Computed values

DFT (r2SCAN) predicts that Zn$_{4}$B$_{6}$O$_{12}$S [#217] has a calculated electronic band gap of 5.37 eV.
hybrid DFT (HSE06) gives NbTaZnO$_{6}$ [#8] a calculated electronic band gap of 4.13 eV.
DFT (r2SCAN) gives SrCa$_{2}$O$_{6}$ [#15] a calculated electronic band gap of 3.58 eV.
HSEsol gives Cd$_{24}$Mg$_{5}$GeSe$_{30}$ [#5] a calculated electronic band gap of 1.04 eV.
hybrid DFT (HSE06) predicts that Ti$_{3}$CuBiCa$_{3}$O$_{12}$ [#1] has a calculated electronic band gap of 1.97 eV.
PBE0 predicts that BaCa(O2)2 [P-1, no. 2] (ISPIN = 1) has a calculated electronic band gap of 5.69 eV.
G0W0 with spin-orbit coupling predicts that Cs$_{9}$SbTe$_{3}$ [#221] has a calculated electronic band gap of 1.69 eV.
DFT (r2SCAN) predicts that Al$_{6}$Be$_{2}$Os$_{3}$Y [#191] has a calculated electronic band gap of 0.00 eV.
hybrid DFT (HSE06) predicts that Hf$_{15}$CaO$_{31}$ [#1] has a calculated electronic band gap of 5.32 eV.
r2SCAN+D4 predicts that SbTe$_{5}$ [#20] has a calculated electronic band gap of 0.56 eV.
hybrid DFT (HSE06) gives ZrLuKO$_{4}$ [#113] a calculated electronic band gap of 5.06 eV.
hybrid DFT (HSE06) gives SiC [#173] a calculated electronic band gap of 3.42 eV. As measured, SiC (phase not stated) has a band gap of 3.1 eV (polytype with 50% hexagonality).
DFT (r2SCAN) predicts that Hf2TiW3 [P63/mmc] has a calculated electronic band gap of 0.00 eV.
r2SCAN+rVV10 gives CsLa2PS2 [P63/mmc] a calculated electronic band gap of 1.42 eV.
hybrid DFT (HSE06) predicts that ZnS [P63/mmc] has a calculated electronic band gap of 2.67 eV. In experiments on ZnS (phase not stated), the band gap is 3.8 eV (n-type).
DFT (r2SCAN) gives Ga$_{7}$Li$_{3}$N$_{8}$ [#26] a calculated electronic band gap of 1.17 eV.
r2SCAN+rVV10 predicts that MgSc$_{4}$As$_{4}$Te [#129] has a calculated electronic band gap of 0.00 eV.
r2SCAN+rVV10 predicts that Sc$_{2}$Pr$_{2}$BaO$_{7}$ [#136] (remark: 4f levels left out) has a calculated electronic band gap of 4.12 eV.
DD-r2SCANH with spin-orbit coupling gives BeZn$_{3}$Te$_{4}$ [#160] a calculated electronic band gap of 2.67 eV.
hybrid DFT (HSE06) gives Mn$_{3}$Y$_{2}$Te$_{3}$O$_{18}$ [#155] a calculated electronic band gap of 4.09 eV.
DD-r2SCANH with spin-orbit coupling gives Cu5AuGa2Al4O12 [P2/m] a calculated electronic band gap of 3.23 eV.
hybrid DFT (HSE06) gives MgCsCl$_{3}$ [#194] a calculated electronic band gap of 6.83 eV. In experiments on it, the band gap is 8.5 eV.
hybrid DFT (HSE06) predicts that Ca(SCN)2 [C2/c] has a calculated electronic band gap of 4.60 eV.
r2SCAN+rVV10 gives AlCs$_{6}$Sb$_{3}$ [#11] a calculated electronic band gap of 1.06 eV.
r2SCAN+rVV10 gives SnAg$_{2}$Cs$_{2}$Te$_{2}$S$_{2}$ [#15] a calculated electronic band gap of 1.69 eV.
hybrid DFT (HSE06) gives Pm$_{2}$SiO$_{4}$Se [#57] (remark: 4f levels left out) a calculated electronic band gap of 3.66 eV.
hybrid DFT (HSE06) gives NaPtAsS2 [P21] a calculated electronic band gap of 2.49 eV.
hybrid DFT (HSE06) predicts that Li2CuVS4 [I-42m, No. 121] has a calculated electronic band gap of 1.32 eV.
hybrid DFT (HSE06) predicts that Zn$_{3}$Si$_{7}$P$_{6}$ [#217] has a calculated electronic band gap of 0.00 eV.
DFT (r2SCAN) gives TaMoGaB2 [Pmmn] a calculated electronic band gap of 0.00 eV.
DFT (r2SCAN) predicts that Cu3Al [I4/mmm] has a calculated electronic band gap of 0.00 eV.
hybrid DFT (HSE06) gives TaTlF$_{8}$ [#2] a calculated electronic band gap of 5.27 eV.